Simulation summary

cubic Laves phase Rh2Y by revPBE+D3 => heat of formation -0.72 eV atom⁻¹ [lab value: formation enthalpy -196 kJ/mol (by direct-synthesis calorimetry)]
CsCl-type nitinol by rVV10 => heat of formation -0.36 eV atom⁻¹ [lab value: formation enthalpy -15.9 kcal/mol (CsCl type, 298 K)]
rock-salt lanthanum monotelluride [Fm-3m] by r²SCAN+D3 => heat of formation -1.85 eV atom⁻¹ [lab value: formation enthalpy -279.2 kJ/mol (298 K, Knudsen effusion mass spectrometry)]
cotunnite-type strontium hydride, r2SCAN-optimized structure by RPA => heat of formation -0.65 eV atom⁻¹ [lab value: formation enthalpy -180.3 kJ/mol (298 K, standard enthalpy quoted from the National Bureau of Standards tables)]
Ag2GeS3 [Cmc21] by RPBE => heat of formation -0.20 eV atom⁻¹ [lab value: formation enthalpy -198 kJ/mol (298 K, EMF)]
Ba2GaSe4 (barium gallium selenide) [P2_1/c] by DFT-HSE06 => heat of formation -1.63 eV atom⁻¹
iridium trisilicide [P6_3mc] by vdW-DF3-opt2 => heat of formation 0.12 eV atom⁻¹
tetragonal magnesium hydride by vdW-DF2 => heat of formation -0.38 eV atom⁻¹ [lab value: formation enthalpy -75.3 kJ/mol (298.15 K)]
Bi2Fe4O9 [Pbam] by r²SCAN+rVV10, corrected for spin-orbit coupling => heat of formation -1.54 eV atom⁻¹
Sr-122 [I4/mmm] by PBE0 => heat of formation -0.70 eV atom⁻¹
nickel(II) sulfate [Cmcm] by DFT-PBE => heat of formation -1.09 eV atom⁻¹ [lab value: formation enthalpy -873.2 kJ/mol (orthorhombic, 298 K)]
scheelite-type potassium periodate by r²SCAN0 => heat of formation -0.67 eV atom⁻¹ [lab value: formation enthalpy -460.6 kJ/mol (298 K)]